Task: estimate the DFT-r2SCAN result for ordered Sn₂.₅Si₁.₅C [R3m, No. 160].
Answer: average volume per atom 23.2 A^3/atom

Q: What does PET-OMat-S (machine-learned potential) give for Ta7Mo [Cmmm] (-1.6% biaxial strain in the (010) plane)?
A: The average volume per atom is 17.7 A^3/atom.

Task: estimate the MACE-MPA-0 (machine-learned potential) result for ordered Hf₂In₀.₅Al₀.₅ [P6̄m2, No. 187].
Answer: average volume per atom 20.8 A^3/atom

Q: What does DFT-r2SCAN give for MgHg₃S₂Te₂ [R3m, No. 160]?
A: The average volume per atom is 30.2 A^3/atom.

Task: estimate the DFT-HSE06 result for Nb₄W₃Al [Pmmm, No. 47].
Answer: average volume per atom 16.7 A^3/atom

When Au2Ga (Cmc21) is measured, the volume is 16.81 Å³/atom (diffraction).
Task: estimate the AM05 result for Au₂Ga [P6₃/mmc, No. 194].
Answer: average volume per atom 18.7 A^3/atom

Task: estimate the DFT-r2SCAN result for Ti₆Nb₂VZn₃ [Cmmm, No. 65].
Answer: average volume per atom 16.1 A^3/atom

Q: What does HISS give for In₃Al₂GaP₆ [C2/m, No. 12]?
A: The average volume per atom is 18.1 A^3/atom.

Task: estimate the PET-MAD-S 1.6 (machine-learned potential) result for ZnHgTeSe [Cm].
Answer: average volume per atom 28.7 A^3/atom

Q: What does HSE06+D3 give for bcc selenium(VI) fluoride [Im3̄m, No. 229] (remark: doubtful: two programs disagree under rev-vdW-DF2)?
A: The average volume per atom is 15.7 A^3/atom.

In the lab, unstrained AgAlO2 (P63/mmc) shows a volume of 11.09 Å³/atom (diffraction).
Task: estimate the DFT-PBEsol result for delafossite silver aluminium oxide [R3̄m, No. 166] (-0.75% biaxial strain in the (10-10) plane).
Answer: average volume per atom 10.9 A^3/atom

Experiment gives ZnS (16-layer polytype, P63mc) at ambient pressure a volume of 19.78 Å³/atom (diffraction).
Q: What does SevenNet-0 (machine-learned potential) give for zinc monosulfide [P6₃mc, No. 186] (at 10 GPa)?
A: The average volume per atom is 18.1 A^3/atom.

Q: What does DFT-HSE06 give for In₄PAs₂Sb [P4̄m2, No. 115]?
A: The average volume per atom is 29.3 A^3/atom.

Task: estimate the PET-MAD-S 1.6 (machine-learned potential) result for ordered GeS₀.₅Te₀.₅ [Cm, No. 8] (remark: doubtful: it relaxed to a cell whose proportions differ from the given one's by over 8%).
Answer: average volume per atom 24.9 A^3/atom

Task: estimate the PET-MAD-S 1.6 (machine-learned potential) result for InSnBi [Cm, No. 8].
Answer: average volume per atom 28.4 A^3/atom

Task: estimate the HSEsol result for PtSbTe [Pmn21].
Answer: average volume per atom 24.1 A^3/atom

Q: What does DFT-r2SCAN give for Sc₂TiPtN [P4/mmm, No. 123]?
A: The average volume per atom is 15.4 A^3/atom.

Task: estimate the DFT-r2SCAN result for CsK₂OI [P4/mmm, No. 123].
Answer: average volume per atom 33.9 A^3/atom

Q: What does DFT-HSE06 give for Mg3Sc2Au2Zn [P-4m2]?
A: The average volume per atom is 18.8 A^3/atom.

Task: estimate the DFT-r2SCAN result for CuIn₂ [R3̄m, No. 166].
Answer: average volume per atom 21.2 A^3/atom

Experiment gives InN (P63mc) a volume of 15.39 Å³/atom (diffraction).
Q: What does vdW-DF3-opt1 give for indium mononitride [F4̄3m, No. 216]?
A: The average volume per atom is 15.6 A^3/atom.

Q: What does PET-OMAD-S (machine-learned potential) give for dipotassium disulfide [P6̄m2, No. 187]?
A: The average volume per atom is 29.5 A^3/atom.

Task: estimate the DFT-HSE06 result for RbCd₄P₂As [R3̄m, No. 166].
Answer: average volume per atom 26.2 A^3/atom

Task: estimate the BEEF-vdW result for HfAgCu [I4mm].
Answer: average volume per atom 17.3 A^3/atom

Measurements on HCl (Cmc21) at ambient pressure find a volume of 19.77 Å³/atom (diffraction).
Q: What does PET-OMAD-S+D3(BJ) (machine-learned potential) give for HCl [Cmc21] (at 1 GPa)?
A: The average volume per atom is 15.3 A^3/atom.

Task: estimate the r²SCAN+D3(BJ)-ATM result for SrCaAl₂Si₂O₈F₂ [C2, No. 5].
Answer: average volume per atom 11.0 A^3/atom

Experimentally, CdIn2Te4 (I-4) has a volume of 34.10 Å³/atom (diffraction).
Q: What does PET-OMAD-S (machine-learned potential) give for CdIn2Te4 [I4/m]?
A: The average volume per atom is 33.6 A^3/atom.

Q: What does DFT (LDA) give for TiRuPt [P6₃/mmc, No. 194]?
A: The average volume per atom is 14.2 A^3/atom.

Q: What does DFT-r2SCAN give for Ba2SrO3 [Immm]?
A: The average volume per atom is 19.9 A^3/atom.

Q: What does DFT-r2SCAN give for SnSi₆C [Pm, No. 6]?
A: The average volume per atom is 18.6 A^3/atom.

Task: estimate the DFT-HSE06 result for Co2RuSi2 [Fmmm].
Answer: average volume per atom 11.9 A^3/atom

Q: What does DFT (LDA) give for FrInTe₂ [P6₃/mmc, No. 194]?
A: The average volume per atom is 35.9 A^3/atom.